{"compound": "spinel zinc ferrite", "space_group": "Fd-3m", "method": "r2SCAN meta-GGA", "remark": "in its own antiferromagnetic order", "net magnetic moment μ [μB/atom]": 0.00}
{"compound": "C15 Co₂Hf", "method": "DFT (PBE)", "net magnetic moment μ [μB/atom]": 0.42}
{"compound": "cubic V₄GaSe₈", "measured": "V4GaSe8 (rhombohedral distorted lacunar spinel, R3m): saturation moment per atom = 0.06538 μB (1.8 K, SQUID magnetometry)", "method": "r2SCAN+rVV10", "net magnetic moment μ [μB/atom]": 0.38}
{"compound": "AuCu3-type uranium trialuminide", "method": "revPBE", "remark": "in its own antiferromagnetic order", "net magnetic moment μ [μB/atom]": 0.00}
{"compound": "Tl2CeP2S7", "space_group": "P21/c", "method": "HSEsol", "net magnetic moment μ [μB/atom]": 0.08}
{"compound": "C15 Co₂Zr", "space_group": "Fd-3m", "method": "optB88-vdW", "net magnetic moment μ [μB/atom]": 0.00}
{"compound": "L12 Pt₃Cr", "measured": "saturation moment per atom = 0.545 μB (Cu3Au type, 0 K, ordered state)", "method": "vdW-DF3-opt2", "net magnetic moment μ [μB/atom]": 0.67}
{"compound": "titanium beryllide", "space_group": "I4/mmm", "method": "rev-vdW-DF2", "net magnetic moment μ [μB/atom]": 0.00}
{"compound": "B2 YRh", "space_group": "Pm-3m", "method": "optB86b-vdW", "net magnetic moment μ [μB/atom]": 0.00}
{"compound": "rock salt nickel oxide", "method": "revPBE", "remark": "in its own antiferromagnetic order", "net magnetic moment μ [μB/atom]": 0.00}
{"compound": "half-Heusler BiPdGd", "method": "r2SCAN+D3", "remark": "in its own antiferromagnetic order", "net magnetic moment μ [μB/atom]": 0.00}
{"compound": "scacchite (manganese(II) chloride)", "space_group": "R-3m", "method": "optB86b-vdW", "remark": "in its own antiferromagnetic order", "net magnetic moment μ [μB/atom]": 0.00}